[r²SCAN+rVV10] TlSe-type InSe2Tl, (100) surface: specific surface energy = 0.34 J/m^2
[r²SCAN+U] kusachiite (Bi2CuO4): B0 = 61 GPa
[HSE06 with spin-orbit coupling] Li2PdS in F-43m: offset of the lowest direct bandgap above the fundamental bandgap (HSE06 hybrid functional with spin–orbit interaction) = 0.00 eV, spin–orbit lowering of the HSE06 gap Eg = 0.09 eV
[r2SCAN] Ba3V2S8 in C2/c: E_form = -1.71 eV per atom
[r2SCAN] AgNpO4 in R-3m: volumetric mass density = 8.77 g/cm³, decomposition energy ΔEd (compound minus competing phases) = 62 meV/atom, E_coh per atom = 5.08 eV per atom
[r²SCAN+rVV10] CaCoSc2SbI4 in R3m: average volume per atom = 31.0 Å^3/atom
[HSE06] GeHf3N2 in P63/mmc: theoretical Eg = 0.00 eV
[r2SCAN] Zr11TiGe2N4Te2 in Pmm2: modulus of rigidity (G) = 85 GPa, Young's modulus = 215 GPa
[HSEsol] HgMg24O32Zn7 in P4/mmm: theoretical band gap including spin-orbit coupling = 2.61 eV, volumetric mass density = 4.85 g/cm³, decomposition energy ΔEd (compound minus competing phases) = 47 meV/atom
[RPBE] Ba2PdGeSi2 in Pmm2, (111) surface (remark: on the Si side of (111), with the saddle 0.35 eV below the gas): dissociative adsorption barrier of gas-phase H2O (RPBE) = 0.00 eV
[r2SCAN] SrGeO3 in Pm-3m, (211) surface: ionisation energy = 6.52 eV
[r2SCAN] Nb10O23 in P-1: average volume per atom = 13.8 Å^3/atom
[r2SCAN] Ru2ScSi2 in I4/mmm: average volume per atom = 15.7 Å^3/atom
[r²SCAN+rVV10] Hf3MgO in Pm-3m: E_form = -0.97 eV per atom
[HSE06] C5N18Na2Th8 in I4/mmm: theoretical direct band gap = 2.41 eV, theoretical band gap including spin-orbit coupling = 2.19 eV
[r2SCAN] Hf8N12Pb6Sc7 in P-3m1, (0001) surface (remark: on the second side of (0001), next to Pb): ΔE‡_diss from H2(g) (r²SCAN) = 2.13 eV, E_ads(dissociated H2, adjacent fragments, r2SCAN) = 1.91 eV, r²SCAN transition state energy for dissociative chemisorption of H2 = 2.13 eV
[r2SCAN] CCo2Zr4 in Fd-3m: B0 = 142 GPa
[r2SCAN] W9Tc11Zn3Si37 in P4mm: average volume per atom = 13.2 Å^3/atom
[r2SCAN] ordered Hf0.75Ti0.25 in P63/mmc: volumetric mass density = 11.51 g/cm³, decomposition energy ΔEd (compound minus competing phases) = 32 meV/atom, E_coh per atom = 5.96 eV per atom, DOS(EF) = 0.70 per eV per atom
[r2SCAN] Bi2CuNi in P-3m1, (11-21) surface, NSP calculation: specific surface energy = 0.72 J/m^2
[r²SCAN+rVV10] ordered CaTe0.2Se0.8 in R-3m, (10-17) surface: specific surface energy = 0.66 J/m^2
[r²SCAN+rVV10] Ba3S7Zr2 in P21/m: modulus of rigidity (G) = 27 GPa, Young's modulus = 69 GPa [lab value: Ba3S7Zr2 (P42/mnm): Young's modulus = 69 GPa (nanoindentation of a single crystal)]
[PBEsol] Ni2RuTa in P4/mmm: B0 = 264 GPa
[r2SCAN] B2C2Mg in Pnnm: net magnetization = 0.00 Bohr magnetons per atom
[r2SCAN] AgMgGe22O46 in P-1: E_form = -1.75 eV per atom
[r2SCAN] YScO3 in R-3: net magnetization = 0.00 Bohr magnetons per atom
[G0W0 with spin-orbit coupling] Cd3ClHHg2O5 in C2/m: theoretical Eg = 2.69 eV
[r2SCAN] MgPdSe in F-43m: E_form = -0.72 eV per atom
[r2SCAN] CoGe2Pt in Pmn21: E_form = -0.27 eV per atom
[r2SCAN] AgAl2F8Na in Amm2: net magnetization = 0.00 Bohr magnetons per atom
[r2SCAN] Nb2AuB in Cmcm: average volume per atom = 14.5 Å^3/atom
[r2SCAN] C2OSr2 in Pnma: E_form = -1.13 eV per atom